DFT results

When orthorhombic BaCu in Cmcm, #63 is calculated with DFT (PBEsol), the calculated band gap Eg is 0.00 eV. When wurtzite AlN in P63mc, #186 (-3.6% (10-10) biaxial strain, out-of-plane dimension fixed) is calculated with HSE06 hybrid DFT, the calculated band gap Eg is 6.21 eV. Measurements on unstrained AlN (hexagonal, P63mc) find a band gap of 5.9 eV (293 K). When orthorhombic MoSiTi in Ima2, #46 is calculated with r²SCAN+D3(BJ)+SOC, the calculated band gap Eg is 0.00 eV. We ran DFT (PBEsol) on hexagonal Al2Hf3In3 in P-62m, #189 and found that its calculated band gap Eg is 0.00 eV. We ran HSEsol on Ir5Ni in P4/mmm and found that its calculated band gap Eg is 0.00 eV. We ran HSE06 hybrid DFT on triclinic GeO4Si in P1, #1 and found that its calculated band gap Eg is 6.60 eV. When trigonal BaLu2O3 in P-3m1, #164 is calculated with HSEsol+SOC, the calculated band gap Eg is 0.00 eV. We ran HSE06 hybrid DFT on orthorhombic CsPbBr3 in Pnma (+1.6% uniaxial strain along [001], other dimensions held) and found that its calculated band gap Eg is 3.77 eV. When ilmenite-type O3SnZn in R-3, #148 (+2.4% uniaxial strain parallel to [0001]) is calculated with DFT-LDA, the calculated band gap Eg is 1.53 eV. In the lab, unstrained O3SnZn (R-3) shows an optical gap of 3.7 eV (at an unstated temperature, by optical absorption). When TiRuIrAl in F-43m is calculated with rev-vdW-DF2, the calculated band gap Eg is 0.15 eV. We ran sX-LDA on PdTeSe in P3m1 and found that its calculated band gap Eg is 0.00 eV. We ran HISS+SOC on orthorhombic Mo2NbTa3W2 in Pmm2, #25 and found that its calculated band gap Eg is 0.00 eV. When monoclinic MgPb2Se4Sn in C2/m, #12 (under 3 GPa pressure) is calculated with optB88-vdW, the calculated band gap Eg is 0.47 eV. When tetragonal AsB2P in P-4m2, #115 is calculated with AM05, the calculated band gap Eg is 0.96 eV. When R-phase BiFeO3 (-3% (0001) biaxial strain) is calculated with PBEsol+SOC, the calculated band gap Eg is 0.67 eV. When tetragonal Mg3RuSc4 in P4/mmm, #123 is calculated with BEEF-vdW, the calculated band gap Eg is 0.00 eV.